DFT results

At the HSE06 level, Sr2RuPbO6 (space group P4/mmm) shows a largest single-site spin moment (m_max) of 1.259 μ_B. According to MS-B86bl, trigonal K2LiMnH6 (space group P-3m1, trigonal) has a largest single-site spin moment (m_max) of 2.009 μ_B. According to PBEsol, tetragonal ScHfCoZn (space group P4mm, tetragonal) (AFM stacking of FM (110) layers) (remark: doubtful) has a largest single-site spin moment (m_max) of 0.000 μ_B. According to TPSS, rhombohedral NiPtO3 (space group R-3, rhombohedral) has a largest single-site spin moment (m_max) of 1.499 μ_B. At the vdW-DF-C09 level, murdochite-type Mg6MnO8 (uniaxial strain ∥ [001]: -1%) shows a largest single-site spin moment (m_max) of 2.727 μ_B. According to HSE06, CdMnS2 (space group Cm) has a largest single-site spin moment (m_max) of 4.408 μ_B. At the r2SCAN+rVV10 level, monoclinic C14H24N2NiO15P4 (space group C2/c, monoclinic) (external pressure of 4 GPa) shows a largest single-site spin moment (m_max) of 1.672 μ_B. According to rev-vdW-DF2, trigonal CrCl6 (space group P-31m, trigonal) (in the MoCl6 lattice) has a largest single-site spin moment (m_max) of 0.897 μ_B. At the r2SCAN level, trigonal Eu2H3Cl (space group P-3m1, trigonal) ((0001) plane strained biaxially by +1.6%) shows a largest single-site spin moment (m_max) of 6.765 μ_B, a strain energy E_s of 2.685 meV atom⁻¹ and an average of the two in-plane principal stresses (tension taken as positive) of 1.668 GPa. At the HSE06 level, tetragonal BaCrS2 (space group P4/nmm, tetragonal) ((001) plane strained biaxially by +1.5%) shows a largest single-site spin moment (m_max) of 3.558 μ_B. According to RS-DDH, monoclinic C18H19Cl2FeN6O3S2 (space group Cc, monoclinic) has a largest single-site spin moment (m_max) of 4.009 μ_B. According to HISS, tetragonal NiPO4 (space group I4_1/a, tetragonal) (external pressure of 6 GPa) has a largest single-site spin moment (m_max) of 2.207 μ_B. According to r2SCAN+rVV10, MnS6F2 (space group C2/m) (-2.4% biaxial strain in the (010) plane) has a largest single-site spin moment (m_max) of 4.536 μ_B, a strain energy E_s of 6.912 meV atom⁻¹ and an average of the two in-plane principal stresses (tension taken as positive) of -2.429 GPa. According to r2SCAN, monoclinic Sr2MnO3 (space group C2/c, monoclinic) ((001) plane strained biaxially by +1%) (remark: not the ground state) has a largest single-site spin moment (m_max) of 4.283 μ_B, a strain energy E_s of 1.202 meV atom⁻¹ and an average of the two in-plane principal stresses (tension taken as positive) of 1.367 GPa. According to r2SCAN, Sr2MnWO6 (space group P21/c) (+2.4% biaxial strain in the (100) plane, other dimensions held) (remark: not the ground state) has a largest single-site spin moment (m_max) of 4.380 μ_B, a strain energy E_s of 13.96 meV atom⁻¹ and an average of the two in-plane principal stresses (tension taken as positive) of 6.858 GPa. As measured, unstrained Sr2MnWO6 (P21/c) has an ordered moment of 4.54 μB (for Mn, 2.4 K, neutron powder diffraction). At the HSE06 level, monoclinic SnMnS3 (space group P2_1/m, monoclinic) shows a largest single-site spin moment (m_max) of 3.554 μ_B.